First-principles data

We ran r²SCAN+rVV10 on V_{F}^{0} (3-fold site) in AgNi2GaF8 in No. 65 (calculated in a cell of 24 atoms) and found that its calculated largest E_g near the Fermi energy is 0.462 eV and its calculated gap between the highest occupied and lowest unoccupied levels is 0.451 eV.
We ran HISS+SOC on the HfPd2Cu(100) surface in No. 139 (thickness t = 9.8 Å) (remark: doubtful: it includes the strain energy of another functional's geometry) and found that its surface energy is 2.04 J/m^2.
When InAl5P2Bi3As in No. 1 is calculated with DFT-HSE06 (remark: doubtful: it includes the strain energy of another functional's geometry), the InAl5P2Bi4–InAl5P2As4 mixing energy (Cm endmembers as reference) is 8.661 meV atom⁻¹.
When the (110) surface of Nb2CrMn in Fm-3m (4.3 Å film) is calculated with DFT (LDA), the density of electronic states g(E) within roughly 0.2 eV on either side of the Fermi level is 1.356 states/eV per atom, the DOS spin polarization near E_F is -12.20 % and the highest spin magnetic moment among all atomic sites is 1.568 μ_B.
We ran DFT-r2SCAN on O_{i}^{0} in Sn3SiO8 in No. 71 (calculated in a cell of 36 atoms) and found that its calculated largest E_g near the Fermi energy is 2.375 eV and its calculated gap between the highest occupied and lowest unoccupied levels is 2.375 eV.
We ran HSE06+D3 on CaMgP2Te5Se in No. 1 and found that its average Te nearest-neighbor distance is 2.436 Å.
When Sb substituting for C in MgCN2 in R-3m (1 in 8) is calculated with DFT (LDA), the cell spin magnetic moment is 1 μ_B and the highest spin magnetic moment among all atomic sites is 0.346 μ_B.
We ran DFT (LDA) on BaCaZn in C2/m (remark: doubtful: it includes the strain energy of another functional's geometry) and found that its formation enthalpy is 0.02 eV per atom.
When Co_{Si} (site 3 of 7) in Sn5Si7 in No. 25 (1 out of 14) is calculated with DFT (LDA) (remark: doubtful), the cell spin magnetic moment is 0.175 μ_B and the highest spin magnetic moment among all atomic sites is 0.131 μ_B.
When TiRu2Ni in No. 123 is calculated with PBEsol+DMFT, the largest persistent d-electron local moment in the paramagnet is 0.122 μ_B, the max. instantaneous d moment is 1.575 μ_B and the quasiparticle mass renormalization is 1.229.
We ran DFT-HSE06 on Si_{P} in monazite-type bismuth(III) phosphate in No. 14 (12.5% Si doping) (remark: doubtful: the cells may be in different spin or electronic states, so their differences needn't come from the stated change) and found that its calculated largest E_g near the Fermi energy is 5.173 eV. Experiment gives undoped BiPO4 (P21/c) a band gap of 3.92 eV (powder, diffuse reflectance).
We ran DFT-PBEsol on the (001) surface of U2RhC2 in I4/mmm (6.2 Å film) and found that its magnetic moment per atom is 0.45 μB per atom.
When Ti3WMo2B4 in Amm2 is calculated with DFT-PBEsol, the density of electronic states g(E) within roughly 0.4 eV on either side of the Fermi level is 0.374 states/eV per atom.
When Ge2TeSe2S4 in C2/m is calculated with rev-vdW-DF2, the formation enthalpy is -0.14 eV per atom.
When Pd_{Se}^{0} in Pd3Se2 in No. 155 (calculated in a cell of 45 atoms) is calculated with DFT-PBEsol, the density of electronic states g(E) within roughly 0.4 eV on either side of the Fermi level is 0.493 states/eV per atom.
We ran DFT-r2SCAN on a (100) film of PtB (about 8 Å thick, with Co for the outermost Pt) and found that its magnetic moment per atom is 0.36 μB per atom.